DFT results

Crystal, Space group, Case, Theory, Remark, Result, experiment
RaAuTeF, P4/nmm, -, DFT-LDA, -, atomic volume 23.8 Å³/atom, -
LaAlGe, I41md, on the lattice of LaNiGe, r2SCAN meta-GGA, without LO-TO splitting, highest optical phonon frequency at Γ 413 cm-1, "unstrained LaAlGe (body-centred tetragonal, I41md): highest zone-centre phonon = 353 cm⁻¹ (single crystal, 300 K, polarised Raman)"